Crystal; Symmetry; Theory; r²SCAN orientation-averaged coefficient of linear thermal expansion at room temperature [10⁻⁶/K]; Average linear thermal expansion coefficient from 300 to 1000 K calculated with r2SCAN [10⁻⁶/K]; Grüneisen γ (300 K, r²SCAN); (∂P/∂T)_V at room temperature (r2SCAN) [MPa/K]; observed
monoclinic Sc₂InS₄; C2/m; r2SCAN, quasi-harmonic to first order; 6.9; 7.6; 0.39; 0.62; -
MgNiO2; R-3m; r2SCAN, quasi-harmonic to first order; 10.0; 11.9; 1.58; 5.51; -
rhombohedral MgZr(BO₃)₂; R-3; r2SCAN, quasi-harmonic to first order; 6.4; 8.0; 1.03; 2.68; -
thortveitite (scandium disilicate); -; r2SCAN, quasi-harmonic to first order; 2.6; 4.0; 0.55; 1.31; linear thermal expansion coefficient = 5.4 10⁻⁶/K (polycrystal, 295 to 1523 K, dilatometry up to 1250 °C)
cubic Co (cobalt); Fm-3m; r2SCAN, quasi-harmonic to first order; 8.5; 9.0; 1.47; 5.24; "linear thermal expansion coefficient = 12.3 10⁻⁶/K (cubic, 298 K); Co (P63/mmc): Grüneisen parameter = 1.87 (expansion)"
rhombohedral ordered Mg₀.₅Hg₀.₅O; R-3m; r2SCAN, quasi-harmonic to first order; 10.9; 12.6; 1.24; 3.05; -
tetragonal PON (phosphorus oxynitride); I4₁/a; r2SCAN, quasi-harmonic to first order; 5.0; 7.4; 0.12; 0.17; -
rhombohedral CrBO₃ (chromium borate); R-3c; r2SCAN, quasi-harmonic to first order; 4.8; 6.4; 1.03; 2.89; linear thermal expansion coefficient = 6 10⁻⁶/K (powder, 295 to 903 K, high-temperature X-ray diffraction)